Simulation summary

| Crystal | Symmetry | Functional | Average volume per atom [Å^3/atom] | lab value |
|---|---|---|---|---|
| hexagonal PdCu3 | P6_3/mmc, No. 194 | MEAM (force field) | 12.0 | PdCu3 (P4/mmm): volume = 12.50 Å³/atom (diffraction) |
| monoclinic ordered Cd0.4Hg0.4Zn0.2S | Cm, No. 8 | MACE-MPA-0 (machine-learned potential) | 25.2 | - |
| CuTeSeCl | P21/c | r²SCAN+D3(BJ) | 25.0 | - |
| NiAs-type AuSn | - | r2SCAN meta-GGA | 23.0 | volume = 22.35 Å³/atom (diffraction) |